Calculated properties

crystal, space group, system, functional, remark, computed lowest direct bandgap [eV], experimental value
AgZn₂GaO₄, "P2/m, No. 10", at 4 GPa, PBEsol, -, 0.950, -
AlYO₃, "P3m1, No. 156", -1% biaxial strain in the (0001) plane, HSE06@PBE, -, 4.939, -
10H-SiC, "P3m1, No. 156", -, HSE06@PBE, -, 4.173, "SiC (cubic, F-43m): smallest direct gap = 6.0 eV (300 K)"
YSc2InN4, I-4m2, -1.2% biaxial strain in the (110) plane, vdW-DF, -, 0.814, -
Al3InP4, P-43m, -, HSEsol, -, 2.326, -
tetragonal perovskite RbTaO₃, "P4mm, No. 99", -, PBE, -, 2.845, -
zinc blende InSb, "F4̄3m, No. 216", -, r2SCAN+rVV10, doubtful: the gap is so narrow that the bands may be crossed or inverted, 0.088, "band gap = 0.17 eV (zincblende, 300 K)"
α-Si₃N₄, "P31c, No. 159", -1.6% biaxial strain in the (10-10) plane, GFN1-xTB (tight binding), -, 4.708, "unstrained Si3N4 (P31c): optical gap = 5.6 eV (powder, diffuse reflectance edge)"